compound, space group, system, theory, computed smallest direct gap [eV], measured
ordered Si0.5Ge0.5, P3m1, "+1% uniaxial strain along [1-100], other dimensions held", HSE06@PBE, 1.037, -
NbK3O8, I-42m, +2.4% biaxial strain in the (100) plane, GGA-PBEsol, 2.914, -
CaBaF2Cl2, P4mm, -1.6% uniaxial strain along [001], HSE06@PBE, 6.554, -
AlGaInN3, Cmc2_1, at 10 GPa, GGA-PBEsol, 1.624, -
ordered Ga0.5Al0.5N, P3m1, +1.5% shear strain between [0001] and [1-100], HSE06@PBE, 3.855, -
cubic PbTiO3, Pm-3m, at 2.5 GPa, GW (G₀W₀@PBE), 2.836, -
PtPdSe4O10, P-1, +2.4% uniaxial strain along [001], PBE0@PBE, 3.118, -
PbHgSe2, P3m1, -, GGA-PBEsol, 0.524, -
K2SeO, P6_3mc, -0.8% uniaxial strain along [0001], PBE0@PBE, 2.979, -
defect chalcopyrite Al2CdTe4, -, -, PBEsol0, 2.936, -
In2AlPAs2, Cm, "+1.6% uniaxial strain along [010], other dimensions held", vdW-DF, 0.991, -
ordered Mg0.5Zn0.5O, Pmc2_1, +1.6% uniaxial strain along [100], GW (G₀W₀@PBEsol), 3.785, "Mg0.5Zn0.5O (alloy, P63mc): band gap 4.5 eV (film)"
cubic SnK2Br6, Fm-3m, -, PBE0@PBE, 2.993, -
YGa5N6, P3m1, -, WC, 1.759, -
ZnKP, P6_3/mmc, "+2% biaxial strain in the (0001) plane, other dimensions held", GGA-PBE, 0.768, -
rutile TiO2, P42/mnm, "+2% uniaxial strain along [100], other dimensions held", GGA-PBEsol, 1.851, "unstrained TiO2 (rutile, P42/mnm): smallest direct gap 3.2 eV"
HfAl6SrO12, C2, -1.5% biaxial strain in the (001) plane, HSE06@PBE, 5.307, -
Al2ZnO4 spinel, -, -1.2% biaxial strain in the (001) plane, rSCAN, 4.841, -
B3 AlSb, -, -, GGA-PBE, 1.272, "smallest direct gap 2.22 eV (zincblende, 298 K, electroreflectance)"
Zr2SrBaO6, Amm2, -, optB88-vdW, 3.543, -
Cs6OCl4, R-3c, -1% uniaxial strain along [0001], GGA-PBEsol, 2.257, -
ordered Cd0.5Zn0.5S, P3m1, on the lattice of CdZnSe2, GGA-PBEsol, 0.968, -
CuPt-type In0.5Ga0.5P, -, -, LAK, 1.598, "band gap 1.85 eV (CuPt-ordered, 298 K, ordered alloy, smallest gap observed)"
hexagonal La2O2S, P-3m1, +2.4% biaxial strain in the (10-10) plane, HSE06@PBE, 4.594, -
high-pressure rhombohedral KO3Cl, -, -, HSE, 6.868, KO3Cl (P21/m): band gap 8.0 eV (reflection and photoemission yield spectra)
ordered Cd0.75Hg0.25Te, P-43m, +2% biaxial strain in the (001) plane, HSE06@PBE, 1.015, "Cd0.75Hg0.25Te (alloy, F-43m): optical gap 1.15 eV (film, electrodeposited as x = 0.72, annealed at 300 C with Hg loss, optical absorption)"
Ruddlesden-Popper Sr2TiO4, I4/mmm, "+1.5% biaxial strain in the (100) plane, other dimensions held", r2SCAN+rVV10, 2.555, -
ZnSiN2, P3m1, +1.2% biaxial strain in the (0001) plane, GW (G₀W₀@PBE), 1.595, -
InGa3S4, P3m1, -, PBE+D3(BJ), 1.287, -
ZrBaO3, I4/mcm, -0.5% uniaxial strain along [001], vdW-DF-cx, 3.281, "unstrained ZrBaO3 (cubic perovskite, Pm-3m): smallest direct gap 4.86 eV (UV-visible transmittance)"
ordered Sc0.5Al0.5N, P2/m, -, DFT-LDA, 0.564, -
Ta2AgLiO6, R3, -0.5% biaxial strain in the (0001) plane, GGA-PBE, 2.207, -